Computed values

When rock-salt TiN (Fm-3m) is calculated with r2SCAN+rVV10, the ΔE_f is -2.0 eV atom⁻¹. In the lab, it shows a formation enthalpy of -337.86 kJ/mol (298 K).
We ran a learned potential, on slabs that it relaxed and DFT didn't on monoclinic V4Sr4O11 (Pm) and found that its area-weighted surface energy of the Wulff shape (MLIP-relaxed slabs, no DFT relaxation) is 1.119 J m-2, its fractional contribution of the dominant facet family to the Wulff surface area, using MLFF-relaxed rather than DFT-relaxed slabs is 26 %, its Wulff shape flatness (MLIP-relaxed slabs, no DFT relaxation) is 1.07, its equilibrium crystal shape (ECS) elongation from MLFF-relaxed slabs without DFT relaxation is 1.06 and its equilibrium morphology sphericity (slabs optimised by ML potential, not by DFT) is 0.95.
When the (10-11) facet of trigonal Co2SbO6 (P-31m) is calculated with r2SCAN+rVV10, the workfunction is 6.7 eV.
We ran r²SCAN on orthorhombic Pd2NdSi (Pnma) (remark: 4f moments left out) and found that its net magnetic moment μ is 0.0 Bohr magnetons per atom.
When Mn substituting for Mo (MnMo) in hexagonal Mo3Zn2O8 (P63mc) is calculated with the study of a defect (r2SCAN, along one configuration coordinate), the defect luminescence FWHM at 300 K is 0.50 eV and the HR factor of the defect is 11.2.
We ran r²SCAN on the (100) facet of monoclinic Ru9CoTc3 (Pm) and found that its surface formation energy is 2.3 J m-2.
We ran r²SCAN on the (11-1) surface of La4Al2O9 (P21/c) and found that its surface formation energy is 1.1 J m-2.
When Ni2ZnGe2 (P-3m1) is calculated with r²SCAN, the phonon-limited resistivity at 300 K along the most conductive direction (r2SCAN) is 8.93 uOhm cm, the ρ_max/ρ_min over crystal directions in r2SCAN is 1.39, the r2SCAN electron-phonon resistivity at 77 K in the Ziman approximation is 1.65 uOhm cm, the temperature coefficient of the phonon-limited resistivity at 300 K in r2SCAN is 0.364 % per K, the Drude momentum relaxation time at T = 300 K calculated with r²SCAN is 19.3 fs and the r2SCAN plasma frequency is 4.80 eV.
When a neutral O monovacancy (VO) in cubic Pd3SrO4 (Pm-3n) is calculated with r²SCAN, the net moment change per monovacancy (ΔM_vac) is 0.00 μ_B.
We ran r2SCAN+rVV10 on triclinic In7PtAg8Te8Se8 (P1) and found that its cell volume per atom is 30 Å^3/atom.
When MgIrIn (Pmmm) is calculated with r²SCAN, the bulk elastic modulus is 108 GPa.
When cubic Ga4Cr (Im-3m) is calculated with r²SCAN, the ΔE_f is -0.1 eV atom⁻¹.
When the (001) facet of monoclinic Ga4Ti3Hf2 (P21/c) is calculated with r²SCAN, the surface formation energy is 2.1 J m-2.
When monoclinic wolframite-type WCuO4 (P2/c) is calculated with r²SCAN, the bulk elastic modulus is 145 GPa. In experiments on WCuO4 (triclinic cuproscheelite, P-1), the bulk modulus is 139 GPa (high-pressure powder x-ray diffraction).
When the (001) facet of tetragonal GaZnAgS3 (I-42d) is calculated with r²SCAN, the surface formation energy is 0.6 J m-2.
We ran r²SCAN on the (10-10) facet of hexagonal Cu3Sc2Si (P63/mmc) and found that its molecular H2 adsorption energy (DFT, r2SCAN) is -0.22 eV.
When rhombohedral V2Ba3O8 (R-3m) is calculated with DD-RSH-CAM with spin-orbit coupling, the calculated difference between the lowest direct and fundamental band gaps (E_dir − E_g) in DD-RSH-CAM is 0.17 eV.
We ran r2SCAN+rVV10 on tetragonal Y2SiSe (I41/amd) (remark: 83% if the elements aren't told apart) and found that its Wulff area ratio A_{hkl}/A_total for the dominant form is 54 %.
We ran DD-r2SCANH with spin-orbit coupling on orthorhombic AlSrSiN3 (Pmc21) and found that its calculated VBM–CBM gap is 5.3 eV.
When monoclinic SnCdK2O4 (C2) is calculated with DD-RSH-CAM with spin-orbit coupling, the calculated difference between the lowest direct and fundamental band gaps (E_dir − E_g) in DD-RSH-CAM is 0.00 eV.
We ran r²SCAN on orthorhombic Co16Fe16Zr15 (Imm2) (no spin) and found that its ΔE_f is 0.1 eV atom⁻¹.
We ran r²SCAN on telluropalladinite (Pd9Te4) and found that its ΔE_f is -0.3 eV atom⁻¹.
When wurtz-kesterite ZnCu2SiS4 is calculated with HSE, the cell volume per atom is 18 Å^3/atom. Measurements on ZnCu2SiS4 (Pmn21) find a volume of 18.26 Å³/atom (296 K, diffraction).
When monoclinic Ba3Si2As4 (C2/c) is calculated with the study of doping limits (r2SCAN, against HSE06's band edges), the n-type doping limit below the conduction band minimum is -0.49 eV.